[LDA] CsNa2SbSe4 in I-42m, tetragonal: volume per atom = 31.0 Å^3/atom
[HSE06+D3] NbF5 in P4/n, tetragonal, under an applied pressure of 6 GPa: volume per atom = 11.8 Å^3/atom [measured: NbF5 (C2/m) at ambient pressure: volume = 14.72 Å³/atom (diffraction)]
[r²SCAN+D3(BJ)] C9H6CrO3 in P21/m, at 1 GPa: volume per atom = 10.0 Å^3/atom [measured: C9H6CrO3 (P21/m) at ambient pressure: volume = 11.10 Å³/atom (100 K, diffraction)]
[SevenNet-l3i5 (machine-learned potential)] EuCo4P3 in P4/mmm, -1% biaxial strain in the (001) plane: volume per atom = 13.9 Å^3/atom
[PET-OMat-S (machine-learned potential)] SrNbF6 in Fm-3m, -3.6% uniaxial strain along [110]: volume per atom = 21.8 Å^3/atom
[PBEsol+D3] Ag3PS4 in I-42m, -1% biaxial strain in the (001) plane: volume per atom = 20.4 Å^3/atom [measured: unstrained Ag3PS4 (Pmn21): volume = 21.32 Å³/atom (diffraction)]
[rev-vdW-DF2] 1T-WSe2 in P-3m1: volume per atom = 20.5 Å^3/atom [measured: WSe2 (P63/mmc): volume = 20.26 Å³/atom (diffraction)]
[PBEsol] In3Ga4P6As in Cm, monoclinic: volume per atom = 22.6 Å^3/atom